1. TaBiSr2O6 (R-3): LDA computed Eg (direct) 2.284 eV
2. GaInN2 (P3m1): LAK computed Eg (direct) 1.039 eV; vs measured: In0.5Ga0.5N (alloy, wurtzite, P63mc): band gap 1.75 eV (film, 295 K, optical absorption)
3. NbTaLi2O6 (C2), (100) plane strained biaxially by -1%: SCAN computed Eg (direct) 4.093 eV
4. Si2GeSn (P-4m2), (001) plane strained biaxially by +1.5%: LAK computed Eg (direct) 0.665 eV